PBEsol gives Ba3 O9 Pb1 Sn1 Zr1 (space group P3m1) a calculated band gap of 1.72 eV.
r²SCAN50 predicts that F6 In1 Sb1 (space group C2/m) has a calculated band gap of 7.14 eV.
rVV10 predicts that In1 Se1 (space group C2/m) (under biaxial strain of -0.75% in the (100) plane) (remark: doubtful: it relaxed to a cell whose proportions differ from the given one's by over 8%) has a calculated band gap of 0.53 eV. In experiments on unstrained In1 Se1 (phase not stated), the band gap is 1.26 eV (direct).
HISS+SOC gives Pd2 Si2 Ta1 Ti1 (space group Amm2) (cell parameters taken from TiTaNi2Si2) a calculated band gap of 0.00 eV.
r²SCAN+rVV10 predicts that Se2 Ti1 (space group Fd-3m) has a calculated band gap of 0.00 eV. In experiments on Se2 Ti1 (1T, normal (undistorted) phase, P-3m1), the band gap is 0.08 eV (single crystal, ARPES).
evGW@r²SCAN gives Ba6 S5 Te1 (space group C2/m) a calculated band gap of 3.58 eV.
GW (G0W0@r²SCAN) gives ordered Cs2Se0.5Te0.5 (space group P4/mmm) a calculated band gap of 3.22 eV.
PBEsol gives O3 Sb1 Y1 (space group R3m) a calculated band gap of 3.39 eV.
HSE06 gives ordered LiSn0.5Ge0.5Se1.5S0.5 (space group Cm) (under biaxial strain of +0.8% in the (100) plane) a calculated band gap of 2.23 eV.
DD-r²SCANH predicts that S2 Sb1 (space group C2/m) (+1% biaxial (001) strain at constant perpendicular cell length) has a calculated band gap of 1.40 eV.
HSE06 gives ordered Sr0.5Ca0.5Cl2 (space group Cmmm) a calculated band gap of 6.61 eV.
r²SCAN+D3(BJ) predicts that Bi1 F1 Te1 (space group P3m1) (+1.6% uniaxial deformation along [11-20]) has a calculated band gap of 1.28 eV.